{"formula": "NaBeF3", "sg": "P212121", "xc": "r²SCAN+rVV10", "mean atomic volume [A^3/atom]": 11}
{"formula": "Ni2PbTb", "sg": "Fm-3m", "xc": "r²SCAN", "mean atomic volume [A^3/atom]": 17}
{"formula": "NbTa2", "sg": "Cmme", "xc": "r²SCAN", "mean atomic volume [A^3/atom]": 18}
{"formula": "Fe7Ir", "sg": "Im-3m", "xc": "r²SCAN", "mean atomic volume [A^3/atom]": 12}
{"formula": "Ba2Mg2Hg", "sg": "I4/mmm", "xc": "r²SCAN", "mean atomic volume [A^3/atom]": 38}
{"formula": "O2Rb6Te", "sg": "P-31m", "xc": "r²SCAN+rVV10", "mean atomic volume [A^3/atom]": 38}
{"formula": "HNbSe6W2", "sg": "Cm", "xc": "optB86b-vdW", "mean atomic volume [A^3/atom]": 19}
{"formula": "MnN3Pu2", "sg": "Immm", "xc": "r²SCAN", "mean atomic volume [A^3/atom]": 13}
{"formula": "In3S2Se", "sg": "Cm", "xc": "r²SCAN+rVV10", "mean atomic volume [A^3/atom]": 27}
{"formula": "AsRbZn", "sg": "P6_3/mmc", "xc": "r²SCAN+rVV10", "mean atomic volume [A^3/atom]": 28}
{"formula": "Ir3Sn7", "sg": "Im-3m", "xc": "r²SCAN", "mean atomic volume [A^3/atom]": 21, "experiment": "volume = 20.45 Å³/atom (diffraction)"}
{"formula": "NaPd3Tl6", "sg": "P6/mmm", "xc": "r²SCAN", "mean atomic volume [A^3/atom]": 24}
{"formula": "FLiMoO3", "sg": "P2_1/m", "xc": "HSE", "mean atomic volume [A^3/atom]": 12}
{"formula": "Hg2Nb4O5", "sg": "P4/mmm", "xc": "r²SCAN", "mean atomic volume [A^3/atom]": 16}
{"formula": "As2InK2Na", "sg": "Ibam", "xc": "r²SCAN+rVV10", "mean atomic volume [A^3/atom]": 29, "experiment": "volume = 29.26 Å³/atom (diffraction)"}
{"formula": "O5SZr", "sg": "C2/c", "xc": "r²SCAN", "mean atomic volume [A^3/atom]": 14}
{"formula": "Na3AsS4", "sg": "P-421c", "xc": "r²SCAN", "mean atomic volume [A^3/atom]": 22}
{"formula": "AgLuTe2", "sg": "P3m1", "xc": "r²SCAN+rVV10", "mean atomic volume [A^3/atom]": 31}
{"formula": "Ba3NTl", "sg": "Pnma", "xc": "r²SCAN", "mean atomic volume [A^3/atom]": 35}
{"formula": "N2SnSr", "sg": "R-3m", "xc": "r²SCAN+rVV10", "mean atomic volume [A^3/atom]": 14}
{"formula": "B3Ba4LiN6", "sg": "Im-3m", "xc": "r²SCAN", "mean atomic volume [A^3/atom]": 17}
{"formula": "Ac2ZnO4", "sg": "P4/nmm", "xc": "r²SCAN", "mean atomic volume [A^3/atom]": 16}
{"formula": "LaNbO4", "sg": "Cmc2_1", "xc": "r²SCAN", "mean atomic volume [A^3/atom]": 14, "experiment": "LaNbO4 (C2/c): volume = 13.85 Å³/atom (diffraction)"}
{"formula": "BrNbS", "sg": "R3m", "xc": "r²SCAN+D4", "mean atomic volume [A^3/atom]": 21}